{"formula": "Ti3Pt2NiSi3", "sg": "P3m1, No. 156", "case": "neutral Ni vacancy, supercell of 36 atoms", "xc": "HISS", "theoretical widest gap in the density of states around EF [eV]": 0.899, "theoretical E_LUMO − E_HOMO [eV]": 0.899}
{"formula": "Mg5Zn3O8", "sg": "Pm", "xc": "HSE", "theoretical widest gap in the density of states around EF [eV]": 4.472, "theoretical E_LUMO − E_HOMO [eV]": 4.472}
{"formula": "Sr2OI2", "sg": "Ibam", "case": "S substituting for I, 1 in 12", "xc": "GGA-PBEsol", "theoretical widest gap in the density of states around EF [eV]": 2.317, "theoretical E_LUMO − E_HOMO [eV]": 0.638}
{"formula": "BaSi2", "sg": "P4332", "case": "neutral Ag interstitial, 48-atom cell", "xc": "HSE", "remark": "doubtful", "theoretical widest gap in the density of states around EF [eV]": 0.280, "measured": "undoped BaSi2 (phase not stated): band gap 1.3 eV (indirect, approximate)"}
{"formula": "Rb4Au2O", "sg": "C2/m", "xc": "HSE", "theoretical widest gap in the density of states around EF [eV]": 1.467, "theoretical E_LUMO − E_HOMO [eV]": 1.467}
{"formula": "CaInGaF6", "sg": "P312, No. 149", "xc": "DD-r2SCANH", "theoretical widest gap in the density of states around EF [eV]": 6.711, "theoretical E_LUMO − E_HOMO [eV]": 6.711}
{"formula": "BaTiO3 (barium titanate)", "sg": "C2/m, No. 12", "xc": "HSE", "theoretical widest gap in the density of states around EF [eV]": 5.408, "theoretical E_LUMO − E_HOMO [eV]": 5.408, "measured": "BaTiO3 (P4mm): band gap 3.25 eV"}
{"formula": "Cd3Zn3S2Se4", "sg": "Cm", "case": "Cl substituting for S (site 2 of 2), 1 in 6", "xc": "GGA-PBEsol", "theoretical widest gap in the density of states around EF [eV]": 0.844, "theoretical E_LUMO − E_HOMO [eV]": 0.000}
{"formula": "2H-tin disulfide", "sg": "P-3m1, No. 164", "case": "S-site N, 1/18 substitution", "xc": "rev-vdW-DF2", "remark": "doubtful", "theoretical widest gap in the density of states around EF [eV]": 0.792, "measured": "undoped SnS2 (2H polytype, hexagonal layered, P-3m1): band gap 2.25 eV (single crystal, 300 K, FTIR optical absorption)"}
{"formula": "C2NH8Br", "sg": "P21/m, No. 11", "case": "Br-site Te, 1/4 substitution", "xc": "HSE06+D3", "theoretical widest gap in the density of states around EF [eV]": 3.338, "theoretical E_LUMO − E_HOMO [eV]": 1.383, "total spin magnetic moment of the cell [μB]": 1, "max. atomic spin moment ms [μB]": 0.579}
{"formula": "ordered In0.5Al0.5Cl3", "case": "Cl-site Se in a sheet, 1/24 substitution", "xc": "HISS", "theoretical widest gap in the density of states around EF [eV]": 2.975, "theoretical E_LUMO − E_HOMO [eV]": 2.975, "total spin magnetic moment of the cell [μB]": 1, "max. atomic spin moment ms [μB]": 0.650}
{"formula": "Cs2Mn3Se4", "sg": "Ibam", "xc": "HSE", "remark": "not the ground state", "theoretical widest gap in the density of states around EF [eV]": 2.457, "theoretical E_LUMO − E_HOMO [eV]": 2.457, "max. atomic spin moment ms [μB]": 4.591}
{"formula": "TiTa3O6", "sg": "R-3, No. 148", "xc": "r2SCAN+D3(BJ)-ATM", "theoretical widest gap in the density of states around EF [eV]": 0.699, "theoretical E_LUMO − E_HOMO [eV]": 0.699}
{"formula": "Gd2V2O7", "sg": "P-1, No. 2", "case": "neutral Gd vacancy (site 2 of 2), supercell of 44 atoms", "xc": "r2SCAN0", "remark": "not the ground state; doubtful", "theoretical widest gap in the density of states around EF [eV]": 2.659}
{"formula": "CdO (cadmium oxide)", "sg": "Pmmn, No. 59", "case": "neutral O vacancy (site 1 of 2), supercell of 24 atoms", "xc": "AM05", "theoretical widest gap in the density of states around EF [eV]": 0.300, "theoretical E_LUMO − E_HOMO [eV]": 0.300, "measured": "undoped CdO (Fm-3m): optical gap 2.3 eV"}
{"formula": "rhombohedral indium monoselenide", "xc": "HISS", "theoretical widest gap in the density of states around EF [eV]": 1.464, "theoretical E_LUMO − E_HOMO [eV]": 1.464, "measured": "band gap 1.26 eV (300 K, Photoluminescence)"}
{"formula": "Na5MoNO4", "sg": "Cmcm", "case": "C substituting for N, 1 in 4", "xc": "RS-DDH", "remark": "doubtful: the run may have ended in a false, metastable or unconverged electronic or spin state", "theoretical widest gap in the density of states around EF [eV]": 2.534, "theoretical E_LUMO − E_HOMO [eV]": 0.000}
{"formula": "Rb4AuICl2", "sg": "P2/m, No. 10", "case": "Cl-site Br (site 2 of 2), 1/8 substitution", "xc": "r²SCAN", "theoretical widest gap in the density of states around EF [eV]": 3.598, "theoretical E_LUMO − E_HOMO [eV]": 3.598}
{"formula": "wurtzite-stannite Cu2ZnGeS4", "sg": "Pmn21", "case": "As substituting for S (site 1 of 3), 1 in 16", "xc": "HSE", "theoretical widest gap in the density of states around EF [eV]": 1.296, "theoretical E_LUMO − E_HOMO [eV]": 0.000, "measured": "undoped Cu2ZnGeS4 (Pmn21): band gap 2.07 eV (10 K, polarized absorption)"}
{"formula": "LaOAt", "case": "neutral O vacancy in a sheet, supercell of 24 atoms", "xc": "HSE", "theoretical widest gap in the density of states around EF [eV]": 2.421, "theoretical E_LUMO − E_HOMO [eV]": 1.750}
{"formula": "Sc2BiSbTe6", "sg": "Cm, No. 8", "xc": "HSE06+D3(BJ)", "theoretical widest gap in the density of states around EF [eV]": 1.188, "theoretical E_LUMO − E_HOMO [eV]": 1.188}
{"formula": "MgBi4O8", "sg": "P-1, No. 2", "case": "O-site F (next to 3 Bi), x_F = 6.25%", "xc": "HLE17", "theoretical widest gap in the density of states around EF [eV]": 1.423, "theoretical E_LUMO − E_HOMO [eV]": 0.335}
{"formula": "NaLaTl2I6", "sg": "R3, No. 146", "case": "Tl-site In (site 1 of 2), x_In = 12.5%", "xc": "HSE", "theoretical widest gap in the density of states around EF [eV]": 3.698, "theoretical E_LUMO − E_HOMO [eV]": 3.698}
{"formula": "NaHF2 (sodium bifluoride)", "sg": "Pnnm, No. 58", "case": "Na-site Cd, 1/8 substitution", "xc": "AM05", "theoretical widest gap in the density of states around EF [eV]": 4.490, "theoretical E_LUMO − E_HOMO [eV]": 0.187}
{"formula": "NaGaTe2", "sg": "I-42d, No. 122", "case": "Te-site Bi, 1/16 substitution", "xc": "HSE", "remark": "doubtful", "theoretical widest gap in the density of states around EF [eV]": 1.084}
{"formula": "Hf4ZrS5Se5", "sg": "Cm", "case": "As substituting for Se (site 5 of 5), 1 in 10", "xc": "TM", "theoretical widest gap in the density of states around EF [eV]": 0.478, "theoretical E_LUMO − E_HOMO [eV]": 0.000}
{"formula": "MgV2O6 (magnesium metavanadate)", "sg": "C2/m, No. 12", "case": "vanadium-site Zn, 1/6 substitution", "xc": "DD-r2SCANH", "remark": "doubtful", "theoretical widest gap in the density of states around EF [eV]": 2.630}
{"formula": "ordered Si0.5Ge0.5", "sg": "P21/m, No. 11", "case": "neutral antisite Ge on the Si sublattice (next to 3 Ge and 1 Si), supercell of 48 atoms", "xc": "N12", "theoretical widest gap in the density of states around EF [eV]": 0.545, "theoretical E_LUMO − E_HOMO [eV]": 0.545, "measured": "Si0.5Ge0.5 (alloy, amorphous): optical gap 1.45 eV (film, hydrogenated a-Si,Ge:H, about 50 at.% Ge, glow discharge, Tauc plot)"}
{"formula": "MnCrF5", "sg": "C2/c, No. 15", "case": "Cr-site Cd, x_Cd = 25%", "xc": "r2SCAN+rVV10", "theoretical widest gap in the density of states around EF [eV]": 1.724, "theoretical E_LUMO − E_HOMO [eV]": 0.000}
{"formula": "ScIn6GaN8", "sg": "C2/m, No. 12", "xc": "HISS", "theoretical widest gap in the density of states around EF [eV]": 2.070, "theoretical E_LUMO − E_HOMO [eV]": 2.070}
{"formula": "zinc aluminate spinel", "case": "Zn-site P, 1/8 substitution", "xc": "r2SCAN+rVV10", "theoretical widest gap in the density of states around EF [eV]": 1.670, "theoretical E_LUMO − E_HOMO [eV]": 1.670}
{"formula": "wurtzite indium nitride", "case": "In-site Y, 1/24 substitution", "xc": "r²SCAN", "theoretical widest gap in the density of states around EF [eV]": 0.257, "theoretical E_LUMO − E_HOMO [eV]": 0.257, "measured": "undoped InN (P63mc): band gap 0.7 eV (approximate)"}